Task: estimate the HSE06 hybrid DFT result for D019 Mn3Ge.
Answer: volume 16 A^3/atom

Measurements on GaN (P63mc) find a volume of 11.52 Å³/atom (diffraction).
Task: estimate the RPBE result for zinc-blende GaN in F-43m.
Answer: volume 12 A^3/atom

As measured, LaTe (Fm-3m) has a volume of 32.91 Å³/atom (diffraction).
Task: estimate the revPBE result for rock-salt LaTe in #225.
Answer: volume 35 A^3/atom

Measurements on BeH2 (Ibam) find a volume of 8.09 Å³/atom (diffraction).
Q: What does vdW-DF3-opt2 give for α-BeH2 in #72?
A: The volume is 8 A^3/atom.